Simulation summary

Formula	Symmetry	Functional	Result	measured
tetragonal PtS	-	r2SCAN+rVV10	volume per atom 18.4 Å³/atom	volume 18.36 Å³/atom (diffraction)
ScZrN	R3m	DFT (r2SCAN)	E_f -1.39 eV per atom	-
β-LiGaO2	-	G0W0 with spin-orbit coupling	computed band-gap energy 6.19 eV	optical gap 5.6 eV (at an unstated temperature, on a sample made by ion exchange)
Li9Fe10Se12S8	I-4	r2SCAN+rVV10	volume per atom 21.4 Å³/atom	-